First-principles data

Na2S (Fm-3m) was studied in PET-OMat-S (machine-learned potential), where its min. optical phonon freq. at Γ (imag. as negative) equals 178.8 cm⁻¹.
Hf2ZrTiN4 (Cm) (-3% biaxial strain in the (001) plane) was studied in PET-MAD-S 1.6 (machine-learned potential), where its strain energy equals 30.32 meV atom⁻¹ and its direction-averaged in-plane stress σip (positive for tension) equals -15.11 GPa.
Within PET-MAD-S 1.6 (machine-learned potential), Sr3CdF8 (C2/m) is found to have an isotropic shear modulus μ (Hill approximation) of 28.40 GPa, a Young's modulus (Voigt–Reuss–Hill average) of 76.26 GPa, an isotropic Poisson ratio (VRH) of 0.343, an isotropic aggregate VP of 4.997 km s⁻¹, an isotropic aggregate VS of 2.444 km s⁻¹ and a Debye temperature ΘD from the average sound velocity of 328.9 K.
Within PET-OMAD-S (machine-learned potential), In6P2As3Sb (P3m1) (biaxially strained by +2% in the (0001) plane) is found to have an average volume per atom of 23 Å³ per atom.
Within DFT-PBE, ZnPdMg4 (C2/m) (-1% strain applied along the [010] axis) is found to have a unit-cell edge length a of 10.70 Å, a unit-cell edge length b of 3.288 Å, a lattice parameter c of 6.684 Å, a density ρ of 4.001 g/cm^3, an average nearest-neighbor distance ⟨dNN⟩ of 2.765 Å and a distance from palladium to the closest atom in its first coordination shell of 2.748 Å.
Within CHGNet 0.3.0 (machine-learned potential), Ti2HfZrO8 (P-1) (biaxially strained by +1% in the (001) plane) is found to have a strain energy of 2.125 meV atom⁻¹ and a direction-averaged in-plane stress σip (positive for tension) of 2.845 GPa.
theta-TaN was studied in DFT-PBE, where its unit-cell edge length a equals 2.950 Å, its lattice parameter c equals 2.898 Å, its density ρ equals 14.82 g/cm^3, its average nearest-neighbor distance ⟨dNN⟩ equals 2.236 Å, its distance from tantalum to the closest atom in its first coordination shell equals 2.236 Å and its distance from tantalum to the furthest atom in its first coordination sphere equals 2.236 Å. Measurements on it find a = 2.938, c = 2.883 Å (diffraction). Measurements on TaN (hexagonal, P-62m) find a density of 14.1 g/cm³ (directly measured, not X-ray density).
Within mBJ, Zn2CdMgS4 (P3m1) (biaxially strained by -0.75% in the (0001) plane) is found to have an effective mass of electrons of 0.30 m_e.